First-principles data

[DFT (r2SCAN)] barium chromate(V) (Ba3Cr2O8) [R-3m, No. 166]: atomic volume = 16 Å³/atom; vs lab value: volume 15.74 Å³/atom (diffraction)
[HSEsol] 1T-CrTe2 [P-3m1]: length of lattice vector a = 3.839 Å, lattice constant c = 5.905 Å; vs lab value: a = 3.79, c = 6.1 Å (1T, quoted from earlier experiment)